First-principles data

[LDA] rhombohedral strontium aluminum hafnium oxide SrAl₂HfO₆ (#155) (remark: doubtful: it includes the strain energy of another functional's geometry): formation energy per atom = -3.38 eV/atom
[r²SCAN+D3(BJ)] Cu2In3Sn (Amm2), at 1.5 GPa: electronic DOS in a window of about ±0.2 eV centered on the Fermi energy = 0.354 states/eV per atom
[PBEsol] Na6S2HCl (C2) (remark: doubtful): orientationally averaged effective hole mass (harmonic average) = 2.703 mₑ
[CHGNet 0.3.0 (machine-learned potential)] orthorhombic strontium cadmium oxide SrCd₂O₃ (#65): lowest q = 0 optical phonon frequency ν_opt (minus sign if imaginary) = -241.7 cm-1
[revPBE+D3(BJ)] stannite-type copper zinc tin sulphide, +0.8% [001] uniaxial strain: E_strain = 0.192 meV per atom, longitudinal stress in uniaxial tension (+) or compression (−) = 0.397 GPa
[WC] AlIn5N6 (P31m) (remark: doubtful: it includes the strain energy of another functional's geometry): formation energy per atom = -0.37 eV/atom
[PBE] monoclinic Ge₂Si (#12), pressure: 2 GPa: length of lattice vector a = 13.15 Å, lattice parameter b = 3.972 Å, unit cell dimension c = 5.607 Å, density ρ = 4.346 g cm⁻³, mean nearest-neighbour (NN) spacing = 2.391 Å, shortest Si nearest-neighbour distance = 2.348 Å
[PBE+D3] Ag2S (Pn-3m) (remark: doubtful): orientationally averaged effective hole mass (harmonic average) = 0.612 mₑ, Voigt–Reuss–Hill shear modulus = 2.69 GPa, VRH Young's modulus = 7.94 GPa, elastic modulus C11 = 57.12 GPa, elastic modulus C12 = 54.54 GPa; vs experiment: Ag2S (α, monoclinic, P21/c): hole mass 7.8 m_e (density-of-states)
[PBEsol] AlIn3NSb3 (R3m), +1.2% biaxial strain in the (0001) plane: E_strain = 2.383 meV per atom, mean in-plane stress (negative in compression) = 1.141 GPa
[PW91] YHf2Zr (Pmm2): electronic DOS in a window of about ±0.2 eV centered on the Fermi energy = 0.817 states/eV per atom, average Fermi velocity = 2.802 10⁵ m/s
[HSEsol] tetragonal strontium ruthenium iron oxide Sr₂RuFeO₆ (#123): net magnetization = 0.75 μB per atom
[PBE] trigonal ordered GaP₀.₂₅As₀.₇₅ (#156), pressure: 6 GPa: ΔV/V = -7.490 %
[rev-vdW-DF2] hexagonal RuAsI (#187), fixed MoAsI cell: net magnetization = 0.17 μB per atom
[PBE] trigonal hafnium molybdenum silicide HfMoSi (#156) (remark: doubtful: it includes the strain energy of another functional's geometry): formation energy per atom = -0.09 eV/atom
[r2SCAN] tetragonal zirconium(IV) oxide, pressure: 7.5 GPa (remark: without LO-TO splitting): highest-frequency Γ mode without LO–TO splitting = 683 cm-1; vs experiment: ZrO2 (tetragonal, P42/nmc) at ambient pressure: highest zone-centre phonon 648 cm⁻¹ (powder, Raman spectroscopy)
[r2SCAN] SrAlSn (P63/mmc): electronic DOS in a window of about ±0.4 eV centered on the Fermi energy = 0.213 states/eV per atom
[PBE] cadmium dibromide (CdBr₂), atomically thin sheet, fixed CdCl₂ cell: electron affinity = 3.82 eV
[PBE] Sb₂SeTe₂, atomically thin sheet, in-plane strain: +2.4%, biaxial (remark: without LO-TO splitting): highest-frequency Γ mode without LO–TO splitting = 170 cm-1
[PBEsol] tetragonal LaB₂C₂ (#127), -1% biaxial strain parallel to (001): electronic DOS in a window of about ±0.2 eV centered on the Fermi energy = 0.193 states/eV per atom
[LDA] GaSe (Fm-3m): K0 = 75 GPa; vs experiment: GaSe (P-6m2): bulk modulus 28.6 GPa (the Reuss average, which is a lower bound, from measured elastic constants)
[PET-OMat-S (machine-learned potential)] rhombohedral magnesium chromium oxide MgCrO₂ (#166) (remark: not the ground state): lowest q = 0 optical phonon frequency ν_opt (minus sign if imaginary) = -392.4 cm-1
[LDA] tetragonal Cd-Al compound Cd₃Al (#123), fixed Ga₃Al cell (remark: without LO-TO splitting): highest-frequency Γ mode without LO–TO splitting = 281 cm-1
[PET-OMat-S (machine-learned potential)] monoclinic ordered Zr₀.₅Ti₀.₅N (#12), C2/m atomic arrangement: formation energy per atom = -1.75 eV/atom
[SevenNet-0 (machine-learned potential)] tetragonal AgBiGe₂P₄ (#82): volume = 23.9 Å³ per atom
[PBE] orthorhombic lithium tin carbide LiSn₂C₄ (#38): electronic DOS in a window of about ±0.2 eV centered on the Fermi energy = 0.274 states/eV per atom
[r2SCAN] InGaAlP3 (Cm), -0.75% biaxial strain in the (100) plane: average electron effective mass = 0.36 mₑ
[CHGNet 0.3.0 (machine-learned potential)] tetragonal tin hafnium titanium oxide Sn₂HfTiO₆ (#123): volume = 13.3 Å³ per atom
[MACE-MPA-0 (machine-learned potential)] rhombohedral Cd-Be-Au compound CdBe₄Au₃ (#146) (remark: without LO-TO splitting): highest-frequency Γ mode without LO–TO splitting = 392 cm-1
[PW91] tetragonal potassium tantalum niobium oxide K₂TaNbO₆ (#123): theoretical min. direct gap = 1.835 eV
[PET-OMAD-S (machine-learned potential)] trigonal BeZn₂S₂Se (#156): elastic modulus C44 = 31.26 GPa, Poisson's ratio νH in the Hill approximation = 0.295, isotropic aggregate VP = 5.397 km/s, transverse wave speed cT in a polycrystalline solid = 2.912 km/s, elastic-constant Debye temperature TD = 365.6 K
[PBEsol] Nb2GaC MAX phase (P63/mmc): volume = 14.3 Å³ per atom
[PBE] CaMgPt3O8 (R3m) (remark: doubtful): orientationally averaged effective hole mass (harmonic average) = 5.287 mₑ